Computed values

| Crystal | Symmetry | System | Method | Result | experimental value |
|---|---|---|---|---|---|
| barium molybdenum oxide Ba₃Mo₂O₉ | R3̄c | - | Boltzmann equation in r2SCAN | proportion of κ_L due to wave-like phonon tunnelling at 300 K (Boltzmann equation, r2SCAN) 38.68 %; κ_ph anisotropy (most conductive over least conductive direction) at T = 300 K in r2SCAN 1.28; lattice thermal conductivity along the least conductive direction at 300 K (r2SCAN) 1.08 W/mK; mode-averaged phonon linewidth normalized by frequency at 300 K with the r2SCAN meta-GGA 6.7 %; orientation-averaged phonon thermal conductivity at 300 K from r²SCAN Boltzmann transport calculations 1.18 W/mK | - |
| silver rhenium fluoride AgReF₆ | P4₂/mcm | - | r2SCAN meta-GGA | atomic volume 14 Å³/atom | - |
| V3O7 | I4/mmm | (110) surface | r2SCAN meta-GGA | E_vac − E_F 5.5 eV | - |
| TaRhGa | Pnma | - | r2SCAN meta-GGA | computed band gap 0.0 eV | - |
| O5 Te1 Zn2 | P2₁ | - | HSE06 hybrid DFT | computed band gap 2.7 eV | - |
| T2-phase Ta₅GeB₂(112) slab | - | - | r2SCAN meta-GGA | surface energy σ 3.2 J m-2 | - |
| Y-Ni compound Y₂Ni | C2/m | - | r2SCAN meta-GGA | ρ_calc 5.33 g/cm3; decomposition energy ΔE_d (compound minus competing phases) 5 meV atom⁻¹; cohesive energy 4.55 eV/atom; DOS at E_F 0.86 per eV per atom | - |
| Cs₂NaSbCl₆ double perovskite | - | - | r2SCAN+rVV10, without spin-orbit coupling, over all directions | electron effective mass 0.63 mₑ | - |
| lanthanum stannate(010) slab | P1̄ | - | r2SCAN meta-GGA | surface energy σ 0.8 J m-2 | - |
| C54-titanium disilicide | - | - | phonons alone in r2SCAN, at 300 K | r2SCAN electron mean free path at 300 K, including any spin-orbit correction 12.2 nm; phonon contribution to the electrical resistivity at 300 K at the r2SCAN level, with any spin-orbit coupling (SOC) correction included 11.13 uOhm cm | - |
| Cs3AuO | P63/mmc | - | r2SCAN+rVV10 | net magnetic moment μ 0.0 Bohr magnetons per atom | - |
| lithium tin selenide Li₂Sn₂Se₃ | R3̄m | - | HSE06 hybrid DFT | computed band gap 0.8 eV | - |
| BaZnOTe | P63mc | - | r2SCAN meta-GGA | shear modulus 24 GPa; Young's modulus of elasticity 61 GPa | - |
| Sc4GeS3 | Cmmm | - | r2SCAN meta-GGA | atomic volume 19 Å³/atom | - |
| Cu-Au compound CuAu₃ | Pm3̄m | - | r2SCAN meta-GGA | atomic volume 16 Å³/atom | volume 15.58 Å³/atom (diffraction) |
| orthorhombic indium molybdate | - | - | r2SCANh | atomic volume 18 Å³/atom | - |